First-principles data

BiMnVO5 (bismuth manganese vanadium oxide) (P-1) was studied in r2SCAN+U (remark: without LO-TO splitting), where its top zone-centre optical mode equals 867 cm-1.

Within r2SCANh, ZrSnO4 (zirconium tin oxide) (Cmmm) (remark: without LO-TO splitting) is found to have a top zone-centre optical mode of 780 cm-1.

Within HSE, K2Ti12O25 (potassium titanium oxide) (P1) (remark: without LO-TO splitting) is found to have a top zone-centre optical mode of 964 cm-1.

two-layer pseudowollastonite (CaSiO3) (C2/c) was studied in r2SCANh (remark: without LO-TO splitting), where its top zone-centre optical mode equals 1186 cm-1.

Within r2SCAN0, Sr2O5S (C2/m) (remark: without LO-TO splitting) is found to have a top zone-centre optical mode of 1208 cm-1.

GaInO3 II was studied in r2SCANh (remark: without LO-TO splitting), where its top zone-centre optical mode equals 688 cm-1.

Within r2SCAN+rVV10, NaBiTe2 (sodium bismuth telluride) (Fd-3m) (remark: without LO-TO splitting) is found to have a top zone-centre optical mode of 147 cm-1.

Ca2Sn3O8 (calcium tin oxide) (C2/m) was studied in r²SCAN (remark: without LO-TO splitting), where its top zone-centre optical mode equals 629 cm-1.

ordered Mg0.5Cd0.5O (Pmc21) was studied in HSE (remark: without LO-TO splitting), where its top zone-centre optical mode equals 552 cm-1.

Within r2SCANh, chalcopyrite AlAgSe2 (remark: without LO-TO splitting) is found to have a top zone-centre optical mode of 365 cm-1.

SrTa2O6 (strontium tantalum oxide) (Pnma) was studied in HSE (remark: without LO-TO splitting), where its top zone-centre optical mode equals 926 cm-1.

Within PBE0, post-perovskite PtCaO3 (remark: without LO-TO splitting) is found to have a top zone-centre optical mode of 717 cm-1.

Within HSE, Li2Ti4O9 (P-3c1) (remark: without LO-TO splitting) is found to have a top zone-centre optical mode of 871 cm-1.

K2PbO3 (potassium lead oxide) (Cmc21) was studied in r2SCANh (remark: without LO-TO splitting), where its top zone-centre optical mode equals 612 cm-1.

Sn2Be2As3P (C2) was studied in r2SCANh (remark: without LO-TO splitting), where its top zone-centre optical mode equals 545 cm-1.

Hf2La2O7 pyrochlore was studied in r²SCAN (remark: without LO-TO splitting), where its top zone-centre optical mode equals 756 cm-1. When it is measured, the highest zone-centre phonon is 755 cm⁻¹ (pyrochlore, powder, highest Raman-active mode, F2g, Raman spectroscopy).

Within r2SCAN+rVV10, Na2MgSnS4 (sodium magnesium tin sulfide) (P2/m) (remark: without LO-TO splitting) is found to have a top zone-centre optical mode of 329 cm-1.

MgVO3 (magnesium vanadium oxide) (Cmcm) was studied in r2SCAN+U (remark: without LO-TO splitting), where its top zone-centre optical mode equals 993 cm-1.

RaTi2O5 (Pnma) was studied in r2SCANh (remark: without LO-TO splitting), where its top zone-centre optical mode equals 920 cm-1.

Ba2Mg3F10 (C2/m) was studied in r²SCAN (remark: without LO-TO splitting), where its top zone-centre optical mode equals 537 cm-1.

Within r2SCANh, BiScO4 (I41md) (remark: without LO-TO splitting) is found to have a top zone-centre optical mode of 705 cm-1.

SiSeS (P21/c) was studied in B3LYP (remark: without LO-TO splitting), where its top zone-centre optical mode equals 583 cm-1.

Sm3AlS6 (Cmc21) was studied in r²SCAN (remark: without LO-TO splitting), where its top zone-centre optical mode equals 456 cm-1.

Within r2SCANh, Mg2ZrO4 (C2/m) (remark: without LO-TO splitting) is found to have a top zone-centre optical mode of 732 cm-1.

SnS2 (tin sulfide) (Fd-3m) was studied in r2SCAN+rVV10 (remark: without LO-TO splitting), where its top zone-centre optical mode equals 325 cm-1. In the lab, SnS2 (P-3m1) shows a highest zone-centre phonon of 339 cm⁻¹ (single crystal, room-temperature far-infrared reflectivity).

Within r²SCAN, olivine Cd2GeO4 (remark: without LO-TO splitting) is found to have a top zone-centre optical mode of 750 cm-1.

Ga2GeTe (I-42d) was studied in HSE06+D3 (remark: without LO-TO splitting), where its top zone-centre optical mode equals 308 cm-1.

Within r²SCAN, ordered Ga1.5Al0.5O3 (R-3) (remark: without LO-TO splitting) is found to have a top zone-centre optical mode of 741 cm-1.

LaBiO3 (lanthanum bismuth oxide) (R3c) was studied in r²SCAN (remark: without LO-TO splitting), where its top zone-centre optical mode equals 546 cm-1.

KO3 (I4/mcm) was studied in r²SCAN (remark: without LO-TO splitting), where its top zone-centre optical mode equals 1084 cm-1.

Within PBE0, RaCaDy4O8 (radium calcium dysprosium oxide) (Pmc21) (remark: without LO-TO splitting) is found to have a top zone-centre optical mode of 638 cm-1.

Within r2SCANh, ilmenite NaSbO3 (R-3) (remark: without LO-TO splitting) is found to have a top zone-centre optical mode of 681 cm-1.